crystal & symmetry & system & theory & remark & result & measured \\
\hline
zinc silicon nitride (ZnSiN₂) & P3m1 & pressure: 3 GPa & PBE & - & a-axis lattice constant 3.058 Å; lattice parameter c 5.238 Å; density ρ 4.756 g/cm³; mean NN distance 1.788 Å; shortest Zn nearest-neighbour distance 1.948 Å; longest center-to-vertex distance in the Zn coordination polyhedron 2.095 Å & - \\
L11 CuNi & - & pressure: 3 GPa & r2SCAN+rVV10 & doubtful & DOS within ~0.2 eV of E_F 0.735 states/eV per atom; spin polarization near the Fermi level -41.62 % & - \\
AgCoSi₂ & Pmn2₁ & - & PBE & - & density ρ 6.495 g/cm³; mean NN distance 2.365 Å; average distance from the Ag site to its 10 nearest neighbors 2.699 Å & - \\
MoTaSe₂Te₂ & P3m1 & (0001)-plane biaxial strain: +0.8% & WC & - & theoretical E_g 0.00 eV & - \\
NiCoScY & Pmc2₁ & - & PW91 & - & DOS within ~0.2 eV of E_F 0.868 states/eV per atom & - \\
monoclinic indium monoselenide & C2/m & (010)-plane biaxial strain: +2.25% & HSE06@PBE & - & theoretical smallest direct gap 1.474 eV & unstrained InSe (rhombohedral, R3m): smallest direct gap = 1.35 eV \\
rock-salt barium sulfide & Fm3̄m & - & HSE06 & - & theoretical E_g 3.15 eV & band gap = 3.78 eV (rock salt, indirect) \\
HfSn3S7Se & - & sheet, on the lattice of TiSn3S7Se & PBE & - & mean NN distance 2.570 Å; z_max − z_min of the atomic positions 3.159 Å; average distance from the Hf site to its 6 nearest neighbors 2.596 Å & - \\
ZnPbS₂ & P3m1 & - & PET-OMat-S (machine-learned potential) & without LO-TO splitting & top zone-centre optical mode 293 1/cm & - \\
SnPbI₆ & R3 & - & HSE06 & - & theoretical smallest direct gap 1.315 eV & - \\
hcp Ru & P63/mmc & +1.5% biaxial strain in the (10-10) plane & r2SCAN & - & lattice parameter c 4.328 Å; density ρ 12.13 g/cm³; mean NN distance 2.666 Å; shortest Ru nearest-neighbour distance 2.666 Å; longest center-to-vertex distance in the Ru coordination polyhedron 2.749 Å; out-of-plane strain normal to (101̄0) -0.899 % & unstrained Ru (hcp, P63/mmc): a = 2.7, c = 4.27 Å (298 K), density = 12.4 g/cm³ (298 K) \\
FeRe₃Si₄ & R3 & - & optB88-vdW & - & DOS within ~0.2 eV of E_F 0.583 states/eV per atom & - \\
Bi₄NI & P3m1 & - & SevenNet-l3i5 (machine-learned potential) & doubtful: it includes the strain energy of another functional's geometry & ΔH_f 0.28 eV per atom & - \\
wurtzite ZnTe & P63mc & - & Stillinger-Weber (force field) & - & volume 28.4 Å3/atom & volume = 27.59 Å³/atom (diffraction) \\
Pt₃Ti₃Ge₂Si & P3m1 & - & GLLB-SC & - & theoretical smallest direct gap 1.939 eV & - \\
HfSiCSn & P3m1 & - & PBEsol & - & DOS within ~0.2 eV of E_F 0.569 states/eV per atom; mean Fermi velocity ⟨v_F⟩ 2.863 10⁵ m/s & - \\
Zn₂Mg₂STe₃ & Pm & (001)-plane biaxial strain: -0.8% & PET-OMAD-S (machine-learned potential) & - & volume 27.6 Å3/atom & - \\
GaVC2 & P63mc & - & PBEsol & - & volume 11.7 Å3/atom & - \\
erbium monosulfide (ErS) & P6₃/mmc & - & PBEsol & - & magnetic moment 1.09 Bohr magnetons per atom & - \\
AgLaO₃ & R3̄c & initial structure: R3̄c & PBE & doubtful: it includes the strain energy of another functional's geometry & ΔH_f -1.70 eV per atom & - \\
SnSi3O8 & Cmmm & - & PBEsol & - & volume 8.9 Å3/atom & - \\
CdSnO₂ & - & atomically thin sheet & PBE & - & mean in-plane stiffness (2D Young's modulus) 22.96 N/m & - \\
ideal β-cristobalite germanium dioxide & Fd3̄m & - & GLLB-SC & - & theoretical smallest direct gap 5.520 eV & GeO2 (rutile, P42/mnm): band gap = 4.68 eV \\
Bi2RuAlO6 & Fm-3m & at 2 GPa & LDA & doubtful & magnetic moment 0.00 Bohr magnetons per atom & - \\